Simulation summary

Calculations on LuOI (P4/nmm) with rev-vdW-DF2 yield a lowest zone-center optical phonon frequency (negative if imaginary) of 50.94 cm⁻¹.
With HISS, we obtain for Ca2NI (P63/mmc) a theoretical VBM–CBM gap of 3.9 eV.
Calculations on Ti2Sn3C5 (R3m, no. 160) with HSE06 yield a theoretical VBM–CBM gap of 1.4 eV.
Calculations on Ir2P2TeS (P21, no. 4) with r2SCAN+D3(BJ)-ATM yield an average volume per atom of 17 Å³/atom.
Calculations on Fe3As2 (P-3m1, no. 164) with LDA yield an electronic DOS in a window of about ±0.2 eV centered on the Fermi energy of 1.178 states/eV per atom, a spin polarisation of the electronic states near the Fermi level of -31.15 % and a highest spin magnetic moment among all atomic sites of 0.488 Bohr magnetons.
Calculations on CuSn (P6/mmm) with PET-OMat-S (machine-learned potential) (remark: without LO-TO splitting) yield a highest phonon wavenumber at q = 0 (without LO–TO splitting) of 200 cm⁻¹.
Calculations on HgSnS2 (P63mc) with rVV10 yield a c13 of 19.23 GPa, a c33 of 79.99 GPa, a c44 of 5.02 GPa and a νH of 0.390.
Calculations on ZnAl6SiN8 (P-42m, no. 111) (using the ZnGa6SiN8 cell parameters) with r2SCAN yield a theoretical VBM–CBM gap of 3.1 eV.
Calculations on LaPdSn (P-62m) (+4.5% uniaxial strain along [11-20]) with HSE06 yield an electronic DOS in a window of about ±0.2 eV centered on the Fermi energy of 0.213 states/eV per atom, a strain-induced change in total energy of 13.73 meV per atom and a tension-positive uniaxial stress of 4.033 GPa.
Calculations on Cs2RbGaF6 (R-3, no. 148) with PBEsol yield a ρ of 4.678 g/cc, a mean nearest-neighbor separation of 2.237 Å, a length of lattice vector a of 6.458 Å, a lattice constant c of 15.77 Å and a mean distance d_avg of the 6 nearest atoms from the Ga site of 1.912 Å.
With M06-SX, we obtain for wurtzite ZnS (P63mc) (+2.4% uniaxial strain along [11-20], other dimensions held) a theoretical smallest valence-to-conduction band gap at the same k-point of 3.436 eV. Experiment gives unstrained ZnS (2H, P63mc) a band gap of 3.91 eV (2 K, gap at Gamma).
Calculations on In5PAs2Sb2 (C2/m, no. 12) (under +6.75% shear between [001] and [010]) with r2SCAN (remark: without LO-TO splitting) yield a highest phonon wavenumber at q = 0 (without LO–TO splitting) of 216 cm⁻¹.
Calculations on SrNiSO6 (P312, no. 149) with PBEsol yield a K0 of 127 GPa.
Calculations on Cu2CdSnS2Te2 (Fmm2, no. 42) with PBEsol yield an average volume per atom of 25 Å³/atom.
With r2SCAN+D3(BJ), we obtain for Cu3Ge (Pm-3m) an average volume per atom of 12 Å³/atom.
With HSE06, we obtain for SrCa2LaNi (P4/mmm, no. 123) (-0.75% (100) biaxial strain) an electronic DOS in a window of about ±0.2 eV centered on the Fermi energy of 0.545 states/eV per atom, a strain-induced change in total energy of 0.874 meV per atom and a mean in-plane stress σ∥ (positive = tensile) of -0.513 GPa.
With HLE17, we obtain for SnSe2 (P63/mmc, no. 194) (remark: doubtful) an absorption index k at 589 nm of 1.362.
Calculations on MgHfIrGa (F-43m) with PBEsol yield an electronic DOS in a window of about ±0.2 eV centered on the Fermi energy of 0.415 states/eV per atom, an average band velocity magnitude at EF of 4.560 10⁵ m/s, a VRH shear modulus G of 43.97 GPa, an E_VRH of 119.7 GPa, a c11 of 166.1 GPa and a c12 of 132.0 GPa.
Calculations on HfZrSnTe6 (P3m1, no. 156) with r2SCAN+rVV10 yield an average volume per atom of 32 Å³/atom.
Calculations on GaAlAsSb (R3m) (-3% biaxial strain in the (0001) plane, other dimensions held) with PET-OMat-S (machine-learned potential) yield a strain-induced change in total energy of 20.63 meV per atom and a mean in-plane stress σ∥ (positive = tensile) of -4.312 GPa.
With optB88-vdW, we obtain for Ga (Cmcm) an electronic DOS in a window of about ±0.2 eV centered on the Fermi energy of 0.413 states/eV per atom and an average band velocity magnitude at EF of 12.76 10⁵ m/s.
With r2SCAN, we obtain for Na2CdZn3AlGaTe8 (P1) a harmonic mean of the directional hole effective masses of 0.398 m_0, a VRH shear modulus G of 12.76 GPa, an E_VRH of 34.29 GPa, a νH of 0.344 and a longitudinal sound velocity vl (polycrystalline) of 3.365 km s⁻¹.
Calculations on In4NSb3 (Cm, no. 8) with TM yield an electronic DOS in a window of about ±0.2 eV centered on the Fermi energy of 0.183 states/eV per atom.
With r2SCAN, we obtain for beta-Sn (under uniaxial strain of -0.5% in the [001] direction) (remark: without LO-TO splitting) a highest phonon wavenumber at q = 0 (without LO–TO splitting) of 126 cm⁻¹. In the lab, unstrained Sn (beta-Sn, body-centred tetragonal, I41/amd) shows a highest zone-centre phonon of 125.1 cm⁻¹ (300 K, Raman scattering).